r2SCAN meta-GGA run on GaBiTa2O8 (space group Cm) finished: hole effective mass (harmonic mean over directions) = 1.422 m₀
DFT-LDA run on NbSn2Te6 (space group C2/m) finished: electronic density of states near the Fermi level (within about 0.2 eV) = 0.729 states/eV per atom
HSE06 hybrid DFT run on CaSb4 (space group P21/c, no. 14) (remark: doubtful) finished: hole effective mass (harmonic mean over directions) = 0.486 m₀
OFR2 run on D022 VPt3 (space group I4/mmm, no. 139) finished: net spin moment = 0.23 μ_B/atom; vs expt.: saturation moment per atom = 0.025 μB (4.2 K, high-field magnetization to 150 kOe)
GAM run on Ta5WCo4 (space group P4/mmm, no. 123) finished: atomic volume = 14.8 A^3/atom
r2SCAN meta-GGA run on Sc5RhAg4 (space group P4/mmm), on the lattice of Sc5RhZn4 finished: electronic density of states near the Fermi level (within about 0.2 eV) = 0.686 states/eV per atom
TM run on SrCuMnGe2 (space group I-4m2, no. 119) finished: net spin moment = 0.72 μ_B/atom
r2SCAN meta-GGA run on Ga4Al3P3Sb4 (space group R3m, no. 160), +1.6% equibiaxial strain in (0001) finished: strain perpendicular to the (0001) plane = -0.722 %
SCAN run on PbSi6C3Ge4 (space group R3m, no. 160) (remark: doubtful: it includes the strain energy of another functional's geometry) finished: ΔEf = 0.43 eV/atom
DFT (PBEsol) run on BeCu2I4 (space group I-42m, no. 121) finished: Debye temperature ΘD from the average sound velocity = 176.0 K
HSE06 hybrid DFT run on ZrRuCoAl (space group F-43m, no. 216) (remark: doubtful: the cell isn't fully relaxed) finished: theoretical direct band gap = 0.622 eV
PBEsol+D3(BJ) run on CuO (space group R3m, no. 160) finished: atomic volume = 10.8 A^3/atom; vs expt.: CuO (C2/c): volume = 10.13 Å³/atom (diffraction)
WC run on YScAu2Si2 (space group P3m1), at 12 GPa finished: electronic density of states near the Fermi level (within about 0.2 eV) = 0.358 states/eV per atom
r2SCAN+rVV10 run on Hg4Zn4S7Se (space group P3m1, no. 156) finished: electron effective mass = 0.09 m₀
BEEF-vdW run on SrPt2As (space group I-42d, no. 122) finished: electronic density of states near the Fermi level (within about 0.2 eV) = 0.302 states/eV per atom
HSE06+D3 run on Ga7AlS8 (space group P3m1, no. 156), +1% equibiaxial strain in (0001) finished: atomic volume = 22.3 A^3/atom
r2SCAN meta-GGA run on PbGe3C2 (space group P3m1), on the lattice of SnGe3C2 finished: avg. NN distance rNN = 2.036 Å, ⟨d⟩ from the Pb site to its 3 NNs = 2.256 Å
SevenNet-l3i5 (machine-learned potential) run on HfZrTi2Si8 (space group Pm, no. 6) finished: bulk elastic modulus = 132 GPa
DFT (PBEsol) run on FeOF (space group P41212, no. 92) (remark: not the ground state; doubtful) finished: bulk elastic modulus = 92 GPa
PET-OMat-S (machine-learned potential) run on Nb3Fe8Zn (space group P3m1, no. 156) (remark: not the ground state) finished: wavenumber of the lowest-lying optical phonon at the Brillouin zone centre (negative if imaginary) = 98.80 cm^-1
r2SCAN meta-GGA run on Co4Ga3Al (space group R-3m, no. 166) finished: electronic density of states near the Fermi level (within about 0.2 eV) = 0.570 states/eV per atom, shear modulus (VRH average) = 102.1 GPa, E_Hill = 262.1 GPa, elastic stiffness constant C11 = 361.1 GPa, elastic stiffness constant C12 = 134.1 GPa, elastic stiffness constant C13 = 111.4 GPa
QSGW run on CdBr2 (space group I-42d, no. 122) finished: theoretical direct band gap = 5.583 eV; vs expt.: CdBr2 (R-3m): band gap = 4.5 eV
r2SCAN meta-GGA run on Mn2Rh4NiPd (space group Cmmm, no. 65), fixed Ti2Rh4NiPd cell finished: net spin moment = 1.00 μ_B/atom
r2SCAN meta-GGA run on NaBe4As3 (space group R-3m, no. 166) finished: ΔEf = -0.31 eV/atom
SOGGA11 run on Nb7W5 (space group Cmmm) finished: electronic density of states near the Fermi level (within about 0.4 eV) = 0.833 states/eV per atom
r2SCAN meta-GGA run on Pb5ZnSe6 (space group C2/m, no. 12), +2% uniaxial strain parallel to [001] (remark: doubtful) finished: hole effective mass (harmonic mean over directions) = 0.324 m₀
HSE12s run on Zr2TiAg3 (space group P4/mmm, no. 123), fixed Zr2TiZn3 cell finished: theoretical energy gap = 0.00 eV
HSE06+D3 run on C5H4O3 (space group P21/c, no. 14), under 8 GPa finished: cell parameter a = 4.701 Å, unit-cell parameter b = 5.368 Å, c = 14.50 Å, mass density = 2.049 g cm⁻³, avg. NN distance rNN = 1.137 Å, shortest center-to-vertex distance in the C coordination polyhedron = 1.068 Å; vs expt.: C5H4O3 (P21/c): a = 5.108, b = 5.854, c = 16.014 Å (120 K, X-ray diffraction, on the paper's own axes)
DFT (PBEsol) run on Ir7Ni2 (space group P-31m, no. 162), fixed Co7Ni2 cell finished: elastic stiffness constant C33 = 1734 GPa, elastic stiffness constant C44 = 350.1 GPa, VRH Poisson's ratio = 0.321, speed of sound (longitudinal, polycrystalline) = 7.864 km s⁻¹, S-wave velocity of the polycrystalline material = 4.041 km s⁻¹, Debye temperature ΘD from the average sound velocity = 617.3 K
PET-OMat-S (machine-learned potential) run on Ba3Au2Zn2P4 (space group P-3m1), at 2 GPa finished: atomic volume = 24.2 A^3/atom
SevenNet-0 (machine-learned potential) run on TaMoCN (space group P3m1, no. 156), (0001) plane strained biaxially by +1%, remaining dimensions unchanged finished: E_strained − E_unstrained = 4.132 meV atom⁻¹, mean in-plane stress σ∥ (positive = tensile) = 5.912 GPa
DFT (PBEsol) run on Fe5CoGa2 (space group Pbam, no. 55), -1% uniaxial strain parallel to [100] finished: theoretical energy gap = 0.00 eV